tetragonal GaNiTa₄ in I422, tetragonal by r2SCAN → density 14.62 g/cm³, energy above competing phases 35 meV/atom, cohesive energy 6.80 eV/atom, states at Fermi level 0.91 per eV per atom
orthorhombic AlMgCa in Imma, orthorhombic by r2SCAN → bulk modulus 43 GPa
monoclinic Sn₃Ba₂O₈ in C2/m, monoclinic by r2SCANh → volume 16.1 Å³ per atom
Mg3N2 in Ia-3 by HSE06+D3 → theoretical least direct gap 3.00 eV, density 2.86 g/cm³, energy above competing phases -399 meV/atom [lab value: band gap = 2.8 eV, density = 2.71 g/cm³ (cubic, 298 K)]
Na3AlF6 in P21/c by HSE06 → theoretical band gap 9.36 eV
TiSn3O8 in Immm by HSE06 → theoretical band gap 3.83 eV
V7Pd in Im-3m, spin-orbit: if heavy by r2SCAN → phonon-limited resistivity at 300 K along the best direction in r2SCAN, with any correction for spin-orbit coupling 30.83 μΩ cm, ratio of the highest to the lowest resistivity by direction in r2SCAN, with any correction for spin-orbit coupling 1.00, phonon-limited resistivity at 77 K by Ziman's formula in r2SCAN, with any correction for spin-orbit coupling 4.04 μΩ cm, rise of the phonon-limited resistivity with temperature at 300 K in r2SCAN, with any correction for spin-orbit coupling 0.375 % per K, Drude lifetime of the electrons at 300 K in r2SCAN, with any correction for spin-orbit coupling 7.9 fs, plasma energy in r2SCAN, with any correction for spin-orbit coupling 4.49 eV
cubic GeTe in Fm-3m by HSE06 → theoretical least direct gap 0.54 eV
trigonal Al₆Fe₁₀B in P3̄1m, trigonal, (112̄2) face by r2SCAN → surface energy 2.05 J/m²
triclinic CaGe₂O₅ by a fit to the RPA's screening (on r2SCAN's bands) → inverse range of the screening 1.44 Å⁻¹
rhombohedral Fe₇Sc₃B₂ in R3̄m, rhombohedral by phonons alone in PBEsol, with the spins held in order, at 300 K → phonon-limited mean free path of electrons at 300 K 4.5 nm, phonon-limited resistivity at 300 K 50.31 μΩ cm
Li2PdIn in F-43m by r2SCAN, for the best-conducting or the mean polarisation (remark: above a zero of ε1 at 4.12 eV that is too damped to count) → energy of the lowest plasmon for the best-conducting or the mean polarisation 7.04 eV
tetragonal CoFeMn₆ in P4/mmm, tetragonal by r2SCAN+DMFT at 600 K with a fixed double counting → daylight transmittance of a metal's 10 nm film by DMFT 17 %, paramagnet's gap in DMFT's optics 0.0 eV, weight of the conductivity under 0.5 eV by DMFT, as a share of the bands' 57 %, absorption coefficient at 5000 nm by DMFT 34.2 per μm, reflectance at 5000 nm by DMFT 87 %, solar absorptance of a flat surface by DMFT 29.8 %
tetragonal MoMgSc in P4/nmm, tetragonal by r2SCAN → density 4.50 g/cm³, energy above competing phases -3 meV/atom, cohesive energy 3.82 eV/atom, states at Fermi level 0.65 per eV per atom
orthorhombic LaSr₂Si₄ in Immm, orthorhombic by r2SCAN → resistivity at 300 K of a square wire 8 nm wide in r2SCAN, with any correction for spin-orbit coupling 54.8 μΩ cm, Drude lifetime of the electrons at 300 K in r2SCAN, with any correction for spin-orbit coupling 6.9 fs, phonon-limited resistivity at 77 K by Ziman's formula in r2SCAN, with any correction for spin-orbit coupling 10.91 μΩ cm, plasma energy in r2SCAN 3.23 eV, rise of the phonon-limited resistivity with temperature at 300 K in r2SCAN, with any correction for spin-orbit coupling 0.367 % per K, ratio of the highest to the lowest resistivity by direction in r2SCAN, with any correction for spin-orbit coupling 2.80
monoclinic GePN₃ in Cc, monoclinic by r2SCAN → volume 12.0 Å³ per atom
tetragonal SnBeTl₂Te₄ in I4̄2m, tetragonal by a photodiode's simulation (drift-diffusion, with HSE06's gap and AMSET on r2SCAN's bands) → photodiode bandwidth 1.92 GHz, bandwidth-efficiency product 1.92 GHz, saturation current density 290.8 A/cm², quantum efficiency at 530 nm 100 %
tetragonal Ir₂LaAs₂ in P4/nmm, tetragonal by r2SCAN → phonon-limited resistivity at 300 K along the best direction in r2SCAN 49.37 μΩ cm
Tb4Zn3Al in Im-3m by r2SCAN → shear modulus 37 GPa, Young's modulus 94 GPa
orthorhombic CdMg₂S₃ in Cmc2₁, orthorhombic by r2SCAN → net moment 0.00 μB per atom
tetragonal GdSF in P4/nmm, tetragonal by r2SCAN → density 6.86 g/cm³, energy above competing phases -38 meV/atom, cohesive energy 5.93 eV/atom [lab value: density = 6.85 g/cm³ (tetragonal PbFCl type, X-ray density)]
LiGaW2O8 in P2/c by HSE06+D3 → energy of formation -2.12 eV per atom
orthorhombic NbLiK₂Se₄ in Fddd, orthorhombic by r2SCAN+rVV10 with independent particles and HSE06's gap, at long wavelengths → long-wave birefringence by independent particles 0.081, long-wave refractive index by independent particles 2.25
orthorhombic In₂BaSb₄ in Pnma, orthorhombic by r2SCAN+rVV10 → lattice thermal conductivity along a at 300 K by the Boltzmann equation in r2SCAN 0.86 W/(m K), lattice thermal conductivity along b at 300 K by the Boltzmann equation in r2SCAN 1.60 W/(m K), lattice thermal conductivity along c at 300 K by the Boltzmann equation in r2SCAN 0.62 W/(m K), free path beyond which half of the heat is carried at 300 K by the Boltzmann equation in r2SCAN 24.9 nm, mean lattice thermal conductivity with one isotope of each element at 300 K by the Boltzmann equation in r2SCAN 1.03 W/(m K), share of the heat-carrying phonons' scattering that is by four-phonon collisions at 300 K by the Boltzmann equation in r2SCAN 8.9 % [lab value: thermal conductivity = 1.7 W/(m K) (polycrystal, 298 K, ingot sample, total, approximate), thermal conductivity = 1.7 W/(m K) (298 K, total, ingot sample, p-type)]
rhombohedral CaTiVP₃O₁₂ in R3c, rhombohedral by r2SCAN+U → volume 12.8 Å³ per atom
monoclinic V₄Ni₂O₉ in Cc, monoclinic, temperature: 300 by HSE06 → share of the heat-carrying phonons' scattering that is by four-phonon collisions at 300 K by the Boltzmann equation in HSE06 2.9 %, free path beyond which half of the heat is carried at 300 K by the Boltzmann equation in HSE06 47.4 nm
triclinic Zr₃Y₄O₁₂ in P1̄, triclinic by Boltzmann equation in r2SCAN → share of the lattice thermal conductivity that is tunnelling between modes at 300 K by the Boltzmann equation in r2SCAN 9.14 %, ratio of the best direction's lattice thermal conductivity to the worst's at 300 K by the Boltzmann equation in r2SCAN 1.37, lattice thermal conductivity in r2SCAN at 300 K in the worst direction 5.38 W/(m K), mean width of the phonons, as a share of their frequency, at 300 K by the Boltzmann equation in r2SCAN 2.10 %, mean lattice thermal conductivity at 300 K by the Boltzmann equation in r2SCAN 6.37 W/(m K)
rhombohedral Ga₃O₃N in R3̄m, rhombohedral by r2SCAN → volume 10.3 Å³ per atom
Sm2Cu2Cd in P4/mbm, (110) surface by r2SCAN → surface energy 1.21 J/m²
cubic Hg₄OS₃ in P4̄3m, cubic by r2SCAN → volume 23.7 Å³ per atom
hexagonal Pd₅GeSb in P6₃cm, hexagonal by r2SCAN → density 10.74 g/cm³, energy above competing phases 33 meV/atom, cohesive energy 4.28 eV/atom, states at Fermi level 0.48 per eV per atom
rhombohedral In₄HgAs₄Se in R3m, rhombohedral by HSE06 → theoretical least direct gap 0.30 eV, theoretical band gap with spin-orbit coupling 0.17 eV